Calculated properties

formula  space group  observed  method  volume [Å³/atom]
strontium nickel antimonide Sr₂NiSb₂  C2/m  -  r²SCAN+rVV10  28.8
Ca-Au-Ga compound Ca₂Au₂Ga  C2/m  -  r²SCAN  23.3
cesium hydride CsH₃  Cmcm  -  r²SCAN  20.6
Y₅Sb₄Te  Immm  -  r²SCAN+rVV10  29.4
tetraboron carbide  P1  -  r²SCAN  7.5
C₆H₆KLiO₇  P1̄  volume = 9.89 Å³/atom (300 K, diffraction)  r²SCAN+rVV10  9.4
C₂₀H₂₈Cd₃N₂O₂₀  P1̄  -  r²SCAN+rVV10  9.1
Tl₃Sc(PO₄)₂  P3̄m1  -  r²SCAN  15.2
yttrium molybdenum boride YMoB₃  P2₁/m  -  r²SCAN  11.5
EuCu5Al7  Imm2  -  r²SCAN  14.8
barium gold gallium telluride Ba₂AuGaTe₅  Cmc2₁  -  r²SCAN+rVV10  33.8
Ba-Y-Sn compound BaYSn  P4/nmm  -  r²SCAN  37.8
lanthanum zinc silicide La₃Zn₂Si₃  Cmcm  -  r²SCAN  23.4
Sr2LaRh4Sn3  P-4m2  -  r²SCAN  23.6
Ba-Pd-In compound BaPd₆In₄  P6̄m2  -  r²SCAN  20.1
manganese(II) tantalate  P3̄1m  MnTa2O6 (Pbcn): volume = 11.71 Å³/atom (diffraction)  r²SCAN+U  12.1
Ni-Cu compound Ni₃Cu₁₃  Amm2  -  r²SCAN  11.2
Zr₅CSb₃  P6₃/mcm  -  r²SCAN  20.0
La2Mn2C3  C2/m  -  r²SCAN  14.6
Ba2Rh3IrGe4  P-4m2  -  r²SCAN  21.4
C2H10N2O8P2Zn2  C2/c  volume = 9.42 Å³/atom (293 K, diffraction)  r²SCAN+rVV10  9.0
In₂NpBr₄Cl₂  C2/m  -  r²SCAN+U  35.2
CaCu₂GeS₄  I4̄2m  -  r²SCAN  20.4
yttrium silver tungsten oxide YAgW₂O₈  P1  -  r²SCAN  13.0